## rhombohedral Ni₃S₂
HISS results
mean atomic volume: 13 Å³ per atom
experimental value: volume 13.50 Å³/atom (diffraction)

## Fe₂MnPt (space group R-3m, No. 166)
HSE results
remark: not the ground state
mean atomic volume: 14 Å³ per atom

## AgSSeTl (space group I2₁2₁2₁, No. 24)
BLYP results
formation energy from the elements: -0.2 eV per atom

## Nb (space group Fddd), -0.75% biaxial strain in the (010) plane
GFN1-xTB (tight binding) results
remark: doubtful: it relaxed to a cell whose proportions differ from the given one's by over 8%
total energy per atom referenced to zero strain: 0.648 meV/atom
average in-plane stress (tensile positive): -0.878 GPa

## NaZnAs (space group P4/nmm)
HSE results
calculated direct gap Eg,dir: 1.204 eV

## LiSn₂Y (space group I4/mmm, No. 139)
HSE results
mean atomic volume: 24 Å³ per atom

## AsClHg₃I₂ (space group Pm, No. 6)
GGA-PBEsol results
frequency of the lowest Γ-point optical mode (negative values denote imaginary frequencies): 17.19 cm⁻¹

## RuTi₃Zn₄ (space group P4/mmm, No. 123)
AM05 results
mean density of states in a window of roughly ±0.2 eV centred on EF: 0.895 states/eV per atom

## HfTiZr2N (space group Pmmm)
LDA results
calculated electronic band gap: 0.0 eV

## hexagonal close-packed Ir
r²SCAN results
mean density of states in a window of roughly ±0.4 eV centred on EF: 1.189 states/eV per atom
GH: 152.4 GPa
VRH-averaged elastic modulus E: 402.7 GPa
elastic stiffness constant C11: 640.8 GPa
elastic stiffness constant C12: 222.7 GPa
elastic stiffness constant C13: 255.9 GPa
experimental value: Ir (Fm-3m): shear modulus 209.6 GPa (polycrystal, 293 K), Young's modulus 528 GPa

## GaH₄InK₂ (space group Amm2, No. 38)
LDA results
mean atomic volume: 18 Å³ per atom

## WOCl4 (space group I4), +1% biaxial strain in the (001) plane, other dimensions held
r²SCAN+rVV10 results
mean nearest-neighbour distance: 2.106 angstrom
min. Cl–1NN distance: 2.293 angstrom
first-shell Cl bond distance (max.): 2.293 angstrom